Computed values

crystal	symmetry	case	theory	remark	result	lab value
zircon-type scandium vanadate	-	-	HSE	without LO-TO splitting	highest optical phonon frequency at Γ 963 cm^-1	highest zone-centre phonon = 914.2 cm⁻¹ (powder, Raman)
Fe2CoMn2Ni	P4mm	-	r²SCAN	-	minimum optical phonon frequency ω_min at the Γ point (imaginary modes negative) 114.9 cm^-1	-
Nb2VC3	#164	-	HSE	-	average DOS within approximately ±0.2 eV of the Fermi level 0.317 states/eV per atom; Hill-averaged shear modulus G_H 221.6 GPa; polycrystalline Young's modulus (Hill) 543.4 GPa; second-order elastic constant C11 615.6 GPa; second-order elastic constant C12 170.3 GPa; second-order elastic constant C13 208.9 GPa	-
monoclinic zinc molybdate	-	ε = +3% along [001], all other strain components zero	HSE06+BSE	-	ground-state direct-exciton binding energy 0.540 eV; energy of the first bright exciton 3.231 eV; BSE refractive index at 589 nm 2.423	-
Cs2Cd2SSe2	#12	ε_biax = -1% in the (100) plane	HSE	-	calculated smallest direct gap 2.325 eV; strain energy per atom 0.824 meV/atom; direction-averaged in-plane stress σ_ip (positive for tension) -0.392 GPa	-
SrRu2P2	I4/mmm	-	r²SCAN	-	c-axis resistivity–mean free path product 24.22 10⁻¹⁶ Ω m²	-
WCo5	P-62m	-	GGA-PBEsol	-	mass per unit volume 12.14 g cm⁻³; average nearest-neighbor distance 2.456 Å; unit-cell edge length a 4.354 Å; c lattice constant 3.987 Å; mean Co-site bond distance (CN = 12) 2.486 Å	-
KLiBeTe2	#156	-	GGA-PBEsol	without LO-TO splitting	highest optical phonon frequency at Γ 465 cm^-1	-
K2NaZnF6	#225	-	GGA-PBEsol	-	incompressibility 45 GPa	-
Pb2Sn2Se2TeS	#8	-	MACE-MPA-0 (machine-learned potential)	-	transverse sound velocity v_t of the polycrystalline aggregate 1.393 km/s; Debye temperature from elastic constants 149.4 K	-
ordered Cd0.5Zn0.5Te	#160	-	GGA-PBEsol	-	average volume per atom 31.1 A^3/atom	-
cobalt thiogallate	#82	-	r²SCAN	-	magnetic moment per atom 0.43 Bohr magnetons per atom	-
GeSi7	Amm2	-	r²SCAN	-	calculated band-gap energy 0.69 eV	-
MgCdZnO3	#11	-	GGA-PBEsol	-	E_form -1.69 eV atom⁻¹	-
Mg2Cd2HgSe5	#44	-	CAM-B3LYP+SOC	-	calculated band-gap energy 4.17 eV	-
Li2HgSiS2Se2	Fmm2	-	DFT-LDA	-	m_e* 0.20 m₀	-